## Li8I7Cl (Fm-3m)
DFT-PBEsol results
B0: 24 GPa

## cubic GaPtLi2 (F-43m, #216)
PET-OMAD-S (machine-learned potential) results
volume: 13.4 Å³ per atom
expt.: volume = 13.97 Å³/atom (diffraction)